Computed values

Task: estimate the DFT (PBEsol) result for a neutral missing Hf atom (site 1 of 2) in Hf$_{4}$CaS$_{8}$ (R$\bar{3}$m, no. 166) (26-atom supercell, referenced to the pure elements).
Answer: defect formation energy 5.06 eV

Task: estimate the hybrid DFT (HSE06) result for a neutral missing Pt atom in ZnPt$_{2}$Y (P4/mmm, no. 123) (32-atom host supercell).
Answer: DOS within ~0.4 eV of E$_{F}$ 0.229 states/eV per atom

Q: What does DFT (LDA) give for the Al$_{2}$GaB$_{2}$N$_{5}$(010) surface (Imm2, no. 44) (t$_{film}$ = 7.1 Å)?
A: The VBM depth below vacuum is 4.47 eV.

Q: What does DFT (PBEsol) give for a neutral missing Sc atom in Ga$_{3}$NiSc$_{3}$Si$_{2}$ (P31m, no. 157) (27-atom host supercell)?
A: The DOS within ~0.4 eV of E$_{F}$ is 0.397 states/eV per atom.

Q: What does DFT (PBEsol) give for Pt$_{2}$Rh$_{5}$CoV$_{4}$ (C2/m, no. 12) (remark: doubtful: it relaxed to a cell whose proportions differ from the given one's by over 8%)?
A: The volume is 13.2 Å³ per atom.

Q: What does DFT (r2SCAN) give for Zr2TiPd4Sb4 (I-42m)?
A: The volume is 22.3 Å³ per atom.

Task: estimate the DFT (PBEsol) result for a neutral missing Zn atom (next to 1 S, 1 Se and 2 Te) in ordered ZnS$_{0.125}$Se$_{0.125}$Te$_{0.75}$ (Pmm2, no. 25) (32-atom supercell, referenced to the pure elements) (remark: doubtful).
Answer: defect formation energy 2.03 eV

Q: What does DFT (r2SCAN) give for an Au-for-Ag substitution in AgCo$_{3}$ (P$\bar{6}$m2, no. 187) (1-in-9 replacement) (remark: doubtful: the cells may differ in a second way, such as a distortion that only some of them made, so their differences needn't come from the stated change)?
A: The substitution energy E$_{sub}$ is -0.39 eV.

Q: What does MACE-MPA-0 (machine-learned potential) give for Bi$_{4}$In$_{2}$Ba$_{3}$ (C2/m, no. 12)?
A: The formation energy per atom is -0.65 eV per atom.

Q: What does HISS give for Sn$_{3}$AuSb (P2$_{1}$/c, no. 14)?
A: The DOS within ~0.4 eV of E$_{F}$ is 0.347 states/eV per atom.

Task: estimate the EAM (force field) result for the Cu$_{2}$Ni(0001) surface (P$\bar{3}$m1, no. 164) (t$_{film}$ = 6.1 Å).
Answer: γ$_{surf}$ 2.06 J m-2

Q: What does hybrid DFT (HSE06) give for a neutral S vacancy (site 2 of 4) in LiMoS2 (P-1) (32-atom cell, from the pure elements) (remark: doubtful: it includes the strain energy of another functional's geometry)?
A: The defect formation energy is 4.18 eV.

Task: estimate the DFT (PBEsol) result for the Hf$_{2}$CSe(11$\bar{2}$0) surface (R3m, no. 160) (t$_{film}$ = 10.1 Å).
Answer: vacuum work function 3.82 eV

Q: What does optB86b-vdW give for the magnesium tetraboride(001) surface (Pnma, no. 62) (t$_{film}$ = 14.8 Å) (remark: doubtful: it includes the strain energy of another functional's geometry)?
A: The γ$_{surf}$ is 2.52 J m-2.

Task: estimate the DFT (LDA) result for the RhSb(001) surface (Pnma, no. 62) (t$_{film}$ = 9.5 Å) (remark: doubtful: it includes the strain energy of another functional's geometry).
Answer: γ$_{surf}$ 1.28 J m-2

Task: estimate the HSEsol result for S substituting for O (1-fold site) in Ag3AsO4 (R3c) (1 in 16).
Answer: calculated max. energy gap near E$_{F}$ 1.473 eV and calculated highest occupied to lowest unoccupied eigenvalue gap 1.473 eV
When undoped Ag3AsO4 (P-43n) is measured, the band gap is 1.55 eV (powder, diffuse reflectance).